DFT results

Os6BSi2 (space group P-62m) | HSE | V/N 12.5 Å³ per atom
trigonal ordered Rb0.5K0.5PbP (space group P3m1) | GGA-PBEsol | V/N 31.5 Å³ per atom
tetragonal Sc5Ag4Sn (space group P4/mmm) | r2SCAN+SOC | V/N 20.5 Å³ per atom
orthorhombic PdSiS (space group Pca2_1) | GGA-PBEsol | V/N 16.0 Å³ per atom
triclinic GaCl3 (space group P-1), external pressure of 2 GPa | r2SCAN+D3(BJ) | V/N 23.5 Å³ per atom [experimental value: GaCl3 (C2/m) at ambient pressure: volume = 29.31 Å³/atom (diffraction)]
orthorhombic Ta2OsIr2NiZn2 (space group C222), external pressure of 5 GPa | r²SCAN | V/N 14.2 Å³ per atom
orthorhombic Zr2Al3 (space group Fdd2) | MS-B86bl | V/N 18.8 Å³ per atom
cubic ScIrCoGe (space group F-43m), external pressure of 10 GPa | GGA-PBEsol | V/N 13.3 Å³ per atom
orthorhombic Y2CrRu2 (space group Immm) | MACE-MPA-0 (machine-learned potential) (remark: doubtful: it relaxed to a cell whose proportions differ from the given one's by over 8%) | V/N 20.1 Å³ per atom
tetragonal CO2 (space group P4_2/mnm) | LDA | V/N 12.0 Å³ per atom [experimental value: CO2 (Pa-3): volume = 14.82 Å³/atom (150 K, diffraction)]
hexagonal ordered Sr0.5Ca0.5Pt3In2 (space group P6/mmm) | PET-MAD-S 1.6 (machine-learned potential) | V/N 20.7 Å³ per atom
orthorhombic BaP2O4H4 (space group Ccce), +1% strain applied along the [001] axis | MACE-MPA-0+D3(BJ) (machine-learned potential) | V/N 13.8 Å³ per atom [experimental value: unstrained BaP2O4H4 (Ccce): volume = 13.64 Å³/atom (296 K, diffraction)]